Simulation summary

Within HSE06 hybrid DFT, RbK2NaBr4 in P2/m is found to have a computed smallest direct gap of 5.329 eV.
Mg7CdO8 in Pmmm (on the lattice of Mg7ZnO8) was studied in HSE06 hybrid DFT, where its computed smallest direct gap equals 5.689 eV.
SbGaSSe2 in R3m was studied in r2SCAN+D3(BJ), where its computed smallest direct gap equals 0.986 eV.
Mg2CuAlSe4 in I-42m (+1.5% biaxial strain in the (100) plane) was studied in r2SCAN meta-GGA, where its computed smallest direct gap equals 1.895 eV.
Within HSE06+D3, CaN2Cl2 in C2/m (+2.4% biaxial strain in the (001) plane) is found to have a computed smallest direct gap of 7.194 eV, an energy relative to the unstrained cell of 2.747 meV/atom and a mean in-plane stress, positive in tension of 0.798 GPa.
Within HSE06 hybrid DFT, Hg4ZnS4Te in Imm2 (on the lattice of Cd4ZnS4Te) is found to have a computed smallest direct gap of 0.208 eV.
wurtzite BN (-0.5% biaxial strain in the (11-20) plane) was studied in r2SCAN meta-GGA, where its computed smallest direct gap equals 8.977 eV. Experimentally, BN (hexagonal (layered), P63/mmc) has a smallest direct gap of 6.42 eV (film, 300 K, photocurrent excitation spectroscopy).
Within HSE06+D3(BJ), At2Cl in C2 is found to have a computed smallest direct gap of 1.671 eV.
Within N12-SX, Cs4TlCl5 in I4 (+2.4% uniaxial strain along [100], other dimensions held) is found to have a computed smallest direct gap of 5.309 eV.
Within GGA-PBEsol, GaB2P2Sb in P3m1 (remark: doubtful: the gap is so narrow that the bands may be crossed or inverted) is found to have a computed smallest direct gap of 0.433 eV.
BaNb2O6 in C2/m (-0.8% uniaxial strain along [001]) was studied in evGW0@PBEsol, where its computed smallest direct gap equals 5.973 eV. In experiments on unstrained BaNb2O6 (C2221), the band gap is 3.77 eV (powder, diffuse reflectance).
SrSiTeO6 in P-6c2 (on the lattice of BaSiTeO6) was studied in DD-r2SCANH, where its computed smallest direct gap equals 7.048 eV.
Fr6H2BrCl3 in Cm (+1.5% biaxial strain in the (100) plane) was studied in HISS, where its computed smallest direct gap equals 4.017 eV, its energy relative to the unstrained cell equals 0.890 meV/atom and its mean in-plane stress, positive in tension equals 0.223 GPa.
3R-MoSe2 in R3m (+0.75% uniaxial strain along [11-20]) was studied in r2SCAN+D3(BJ), where its computed smallest direct gap equals 1.537 eV. Experiment gives unstrained MoSe2 (2H, P63/mmc) a smallest direct gap of 1.69 eV (single crystal, 77 K, A exciton series limit, E perpendicular to c, exciton absorption series).
InAl5AsSb5 in P3m1 (+3% biaxial strain in the (11-20) plane) was studied in HSE06 hybrid DFT, where its computed smallest direct gap equals 0.807 eV, its energy relative to the unstrained cell equals 18.73 meV/atom and its mean in-plane stress, positive in tension equals 3.320 GPa.
InGaAl2P2Sb2 in P2 (+2.4% biaxial strain in the (001) plane) was studied in M06, where its computed smallest direct gap equals 1.214 eV.